First-principles data

Within MACE-MPA-0 (machine-learned potential), GeTi3O8 (space group #65) is found to have an atomic volume of 10.4 A^3/atom.
indium (In) (space group #225) was studied in DFT (PBE), where its K0 equals 35 GPa. Experimentally, In (I4/mmm) has a bulk modulus of 42 GPa.
Within DFT (LDA), TiV4Si3 (space group I4/mcm) (-2.4% biaxial strain in the (001) plane) is found to have an atomic volume of 12.3 A^3/atom.
Within rev-vdW-DF2, Ca6MgTl (space group R-3m) (remark: doubtful: it includes the strain energy of another functional's geometry) is found to have a ΔEf of -0.11 eV per atom.
HfZr2TaSe8 (space group C2/m) (+1.2% shear strain between [001] and [010]) was studied in PBE+D3(BJ), where its strain-induced change in total energy equals 0.492 meV/atom and its shear stress τ equals 0.561 GPa.
Zr2PbSiO8 (space group #82) was studied in DFT (r2SCAN) (remark: doubtful: it includes the strain energy of another functional's geometry), where its ΔEf equals -2.85 eV per atom.
AgGa3 (space group #194) was studied in rVV10 (remark: doubtful), where its electronic density of states near the Fermi level (within about 0.2 eV) equals 0.344 states/eV per atom.
Sc5InN6 (space group #65) (sheared by +4.5% between the [100] and [001] axes) was studied in DFT (PBE) (remark: doubtful: the gap is so narrow that the bands may be inverted), where its hole conductivity effective mass (directional harmonic mean) equals 0.354 mₑ.
A sheet of Bi2As2SeTe2S3 was studied in DFT (PBE) (remark: doubtful), where its VBM depth below vacuum equals 5.44 eV.
L10 iron palladium was studied in MEAM (force field), where its E − E(P3m1) equals -84.55 meV/atom.
Within DFT (PBE), beta1-divanadium hydride (+1.5% biaxial strain parallel to (001)) is found to have an atomic volume of 9.8 A^3/atom.
rutile (titanium dioxide) was studied in DFT (PBE) (remark: without LO-TO splitting), where its highest Γ-point phonon frequency equals 769 cm⁻¹. As measured, TiO2 (P42/mnm) has a highest zone-centre phonon of 826 cm⁻¹ (rutile, Raman-active B2g mode).
ordered Ge0.75Sn0.25 (space group #11) was studied in DFT (PBEsol), where its electronic density of states near the Fermi level (within about 0.2 eV) equals 0.141 states/eV per atom.
Within DFT (PBEsol), Sn2CdHgTe4 (space group Cm) is found to have an atomic volume of 30.8 A^3/atom.
Within HSE06@PBE, ordered WS1.25Se0.75 (space group #8) (ordering with Cm symmetry, 55% of pairs unlike) is found to have a calculated smallest valence-to-conduction band gap at the same k-point of 1.617 eV.
Within SevenNet-0 (machine-learned potential), BaLaNi2O6 (space group #123) is found to have an isotropic shear modulus μ (Hill approximation) of 51.35 GPa, a Young's modulus (Voigt–Reuss–Hill average) of 135.7 GPa, an elastic modulus C11 of 205.7 GPa, an elastic modulus C12 of 85.88 GPa, an elastic modulus C13 of 87.22 GPa and an elastic modulus C33 of 208.1 GPa.
Within MACE-MPA-0 (machine-learned potential), Co2PdFe (space group #11) is found to have a ΔEf of 0.06 eV per atom.
ordered In0.5Ga0.5N (space group #8) (+1% [001] uniaxial strain, lateral dimensions fixed) was studied in DFT (PBEsol), where its strain-induced change in total energy equals 0.953 meV/atom and its tension-positive uniaxial stress equals 2.512 GPa.
Within GFN1-xTB (tight binding), ordered Sn0.1Si0.4Ge0.5 (space group #160) (uniaxially strained by +0.8% along [0001]) is found to have an atomic volume of 24.1 A^3/atom.
Sc2O3 (space group R3m) (+2.4% uniaxial strain along [11-20]) was studied in DFT (PBE) (remark: doubtful), where its electron effective mass m* equals 0.91 mₑ.
cubic diamond (carbon) (+2% biaxial strain parallel to (001)) was studied in HSE06@PBE, where its calculated smallest valence-to-conduction band gap at the same k-point equals 6.376 eV. Experimentally, unstrained C (Fd-3m) has a smallest direct gap of 7.3 eV (ultraviolet reflectance with Kramers-Kronig analysis).
Within DFT (PBEsol), InGa2AlP4 (space group #38) (-3% biaxial strain parallel to (100)) is found to have a lowest q = 0 optical phonon frequency ν_opt (minus sign if imaginary) of 53.88 cm⁻¹.
Within PBE+D3(BJ), NiClI (space group #160) is found to have an elastic modulus C44 of 6.85 GPa and a maximum atom-resolved spin moment of 1.316 μ_B.
Within HSE06@PBE, a two-dimensional structure of zinc oxide (ZnO) (both in-plane lattice constants changed by +3%) is found to have a calculated band-gap energy of 2.33 eV.